Simulation summary

Task: estimate the hybrid DFT (HSE06) result for MnCoO3 (R-3, No. 148).
Answer: maximum local spin moment 2.603 μB

Q: What does PBE+U give for Ag2CoF4 (Pbam, No. 55)?
A: The maximum local spin moment is 2.790 μB.

Q: What does DFT (r2SCAN) give for La4Al3FeO12 (Im-3m, No. 229) ((001) biaxial strain, ε = -1.2%)?
A: The maximum local spin moment is 0.915 μB, the E_strained − E_unstrained is -12.95 meV atom⁻¹ and the mean in-plane stress (negative in compression) is -4.032 GPa.

Task: estimate the PBE+U result for NaBaV2O6 (P4/mmm, No. 123).
Answer: maximum local spin moment 0.710 μB

Q: What does DFT (r2SCAN) give for GeMnO3 (R-3, No. 148) (cell parameters taken from GeTiO3)?
A: The maximum local spin moment is 2.891 μB.
Experiment gives unstrained GeMnO3 (orthopyroxene (enstatite type), Pbca) an ordered moment of 4.37 μB (for Mn, 1.1 K, first Mn sublattice, neutron diffraction).

Q: What does DFT (LDA) give for Bi2RuAlO6 (C2/m, No. 12) (remark: doubtful)?
A: The maximum local spin moment is 0.000 μB.

Q: What does DFT-PBEsol give for CaMnBi2 (I-4m2, No. 119) (uniaxial strain ∥ [100]: +4.5%)?
A: The maximum local spin moment is 3.645 μB, the E_strained − E_unstrained is 10.36 meV atom⁻¹ and the axial stress under uniaxial loading (tensile positive) is 2.906 GPa.
In experiments on CaMnBi2 (P4/nmm), the ordered moment is 3.73 μB (for Mn, at 10 K, by neutron diffraction, on a powder).

Task: estimate the DFT-PBEsol result for Sr3Ru2O7 (I4/mmm) (remark: doubtful: two programs disagree under PBEsol).
Answer: maximum local spin moment 1.166 μB

Q: What does DFT (LDA) give for TiCoCl6 (R3, No. 146)?
A: The maximum local spin moment is 2.305 μB.

Q: What does PBE+U give for CaNiSnO4 (Pnma, No. 62)?
A: The maximum local spin moment is 1.770 μB.

Q: What does PBE+U give for LiCa2Co3O6 (Fmmm, No. 69)?
A: The maximum local spin moment is 1.310 μB.

Q: What does DFT-PBEsol give for Ce2NAs (P3m1, No. 156)?
A: The maximum local spin moment is 0.791 μB.

Q: What does PBEsol+U give for NaLaFeTaO6 (F-43m, No. 216) (6 GPa)?
A: The maximum local spin moment is 4.306 μB.

Task: estimate the PBE+U result for Ba2CrMnO6 (Fm-3m).
Answer: maximum local spin moment 2.970 μB

Task: estimate the RPBE+U result for manganese(II) selenate (Cmcm, No. 63) (↑↓↑↓ spin stacking of (001) planes).
Answer: maximum local spin moment 4.679 μB and total energy relative to the ferromagnetically initialized calculation -7.27 meV per Mn atom
Experiment gives MnSeO4 (α, NiSO4 type, Cmcm) an ordered moment of 4.76 μB (for Mn, 5 K, neutron diffraction).

Q: What does LAK give for double perovskite Ba2CaIrO6?
A: The maximum local spin moment is 1.746 μB.

Q: What does DFT-PBE give for La2FeAlO6 (P4/mmm, No. 123) (remark: doubtful)?
A: The maximum local spin moment is 1.985 μB.

Task: estimate the DFT-PBE result for K3Re2OBr10 (I4/mmm, No. 139) (-3% [001] uniaxial strain, lateral dimensions fixed).
Answer: maximum local spin moment 0.961 μB

Q: What does PBE+U give for MgCoMn4O8 (F222)?
A: The maximum local spin moment is 3.860 μB.

Q: What does DFT-PBE give for spinel ZnCr2Se4?
A: The maximum local spin moment is 2.845 μB.
Experiment gives it an ordered moment of 3 μB (for Cr, 4.2 K).

Task: estimate the DFT-PBEsol result for Ti3VO8 (P-4m2, No. 115) (uniaxial strain ∥ [001]: +3%).
Answer: maximum local spin moment 0.787 μB

Task: estimate the DFT-PBEsol result for LiMnF3 (R-3) (-1.5% biaxial strain in the (11-20) plane, other dimensions held).
Answer: maximum local spin moment 4.060 μB, E_strained − E_unstrained 2.304 meV atom⁻¹ and mean in-plane stress (negative in compression) -2.237 GPa

Q: What does PBE+U give for Mn3Bi2O8 (Cmce, No. 64)?
A: The maximum local spin moment is 3.850 μB.

Q: What does r2SCAN+rVV10 give for PbMnI4 (R-3m, No. 166)?
A: The maximum local spin moment is 4.581 μB.